Computed values

anatase HfO2 (space group I41/amd), at 12 GPa by DFT-PBEsol → computed smallest direct gap 4.668 eV [lab value: HfO2 (monoclinic, P21/c) at ambient pressure: smallest direct gap = 5.61 eV (powder, 300 K, diffuse reflectance)]
Mg5SSe4 (space group Immm), at 2 GPa by DFT-PBEsol → computed smallest direct gap 1.829 eV
Al2PSb (space group R3m), +1.2% biaxial strain in the (0001) plane by DFT-PBEsol → volume 24.9 Å³ per atom
Mg2PbGeP2As2 (space group C2) by DFT (LDA) → volume 24.7 Å³ per atom